{"compound": "Cs3F2H4K3", "space_group": "C2", "method": "DFT-r2SCAN", "volume per atom [A^3/atom]": 25.9}
{"compound": "I2La2Sn", "space_group": "R-3m", "method": "RPA@r2SCAN", "enthalpy of formation [eV/atom]": -1.43}
{"compound": "In5Ni2Zr", "space_group": "I4/mmm", "method": "MACE-MPA-0 (machine-learned potential)", "elastic stiffness constant C44 [GPa]": 41.87, "Poisson's ratio (Hill)": 0.321, "polycrystalline longitudinal sound velocity [km/s]": 4.019, "transverse acoustic velocity v_T in polycrystalline form [km/s]": 2.066, "Debye temperature from elastic wave velocities [K]": 256.9}
{"compound": "Mg3O8P2", "space_group": "Cmce", "system": "+1% biaxial strain parallel to (001)", "method": "DFT-HSE06", "calculated bandgap [eV]": 7.01}
{"compound": "Ba2SrCu3In9", "space_group": "Fmm2", "system": "on the lattice of Ba2SrAu3In9", "method": "r2SCAN+D3(BJ)", "D(E) averaged from about 0.4 eV below to about 0.4 eV above E_F [states/eV per atom]": 0.430}
{"compound": "S", "space_group": "Pnnm", "method": "r2SCANh", "calculated bandgap [eV]": 3.02, "observed": "S (native sulfur, Fddd): band gap 2.6 eV (approximate)"}
{"compound": "Ag7Cu2", "space_group": "P-31m", "system": "P = 3 GPa", "method": "AM05", "D(E) averaged from about 0.2 eV below to about 0.2 eV above E_F [states/eV per atom]": 0.234}
{"compound": "InVO4", "space_group": "Cmcm", "method": "DFT-HSE06", "volume per atom [A^3/atom]": 13.6, "observed": "volume 13.53 Å³/atom (diffraction)"}
{"compound": "MoSe6W2", "space_group": "P-6m2", "system": "-0.75% biaxial strain parallel to (0001)", "method": "HSE06+D3", "volume per atom [A^3/atom]": 20.5}
{"compound": "Y4SeS4", "space_group": "C2/m", "method": "DFT-r2SCAN", "average nearest-neighbor distance at the 6-coordinate Y site [Å]": 2.782}
{"compound": "Al4Cu2Ni", "space_group": "Cmmm", "method": "BEEF-vdW", "B_0 [GPa]": 117}
{"compound": "ZnO2", "space_group": "Pa-3", "system": "-3% uniaxial strain along [111]", "method": "DFT-PBEsol", "calculated minimum vertical band gap [eV]": 2.296}
{"compound": "Co4Ge2Si2V3", "space_group": "Immm", "method": "DFT-r2SCAN", "mass per unit volume [g/cm^3]": 7.237, "mean nearest-neighbour distance [Å]": 2.336, "a [Å]": 3.595, "b-axis lattice constant [Å]": 6.317, "unit-cell edge length c [Å]": 11.92, "average distance from the V site to its first coordination shell [Å]": 2.644}
{"compound": "Cl4Fe", "space_group": "I-42m", "method": "SOGGA11", "magnetic moment per atom [μB/atom]": 0.80}
{"compound": "BMo", "space_group": "I41/amd", "system": "under uniaxial strain of +3% in the [001] direction, other dimensions fixed", "method": "HSEsol", "calculated bandgap [eV]": 0.00, "observed": "unstrained BMo (α, I41/amd): band gap 0 eV (metallic, no gap)"}
{"compound": "Hf2S2Se4V", "space_group": "Cm", "system": "constrained to the Hf2TaS2Se4 lattice", "method": "rev-vdW-DF2", "mean nearest-neighbour distance [Å]": 2.540, "average nearest-neighbor distance at the 6-coordinate V site [Å]": 2.491}
{"compound": "Cd2Hg3S2Se3", "space_group": "Cm", "system": "-3.6% biaxial strain parallel to (100)", "method": "MACE-MPA-0 (machine-learned potential)", "strain energy per atom [meV per atom]": 14.12, "direction-averaged in-plane stress σ_ip (positive for tension) [GPa]": -2.140}
{"compound": "GaB4As3PSb", "space_group": "P1", "method": "DFT-HSE06", "calculated minimum vertical band gap [eV]": 2.380}
{"compound": "Ag8Co", "space_group": "I4/mmm", "method": "PBEsol+DMFT", "remark": "not the ground state", "highest long-lived on-site d-electron moment in the paramagnetic (PM) phase [μ_B]": 1.818, "maximum instantaneous local moment of a d shell [μ_B]": 1.920}
{"compound": "NS2", "space_group": "P42nm", "method": "r2SCANh", "calculated bandgap [eV]": 2.11}
{"compound": "ZrSn3S5Te3", "space_group": "P3m1", "method": "rev-vdW-DF2", "D(E) averaged from about 0.4 eV below to about 0.4 eV above E_F [states/eV per atom]": 0.332}
{"compound": "Ag3AlPd4", "space_group": "I4/mmm", "system": "constrained to the Pd4Zn3Al lattice", "method": "DFT-r2SCAN", "mean nearest-neighbour distance [Å]": 2.614, "average nearest-neighbor distance at the 14-coordinate Ag site [Å]": 2.811}
{"compound": "BiCsKLaS4", "space_group": "P2/m", "method": "DFT-HSE06", "calculated minimum vertical band gap [eV]": 2.899}
{"compound": "Ca6NZn2", "space_group": "Fm-3m", "system": "constrained to the Ca6Mg2N lattice", "method": "DFT-HSE06", "remark": "doubtful", "D(E) averaged from about 0.2 eV below to about 0.2 eV above E_F [states/eV per atom]": 0.590}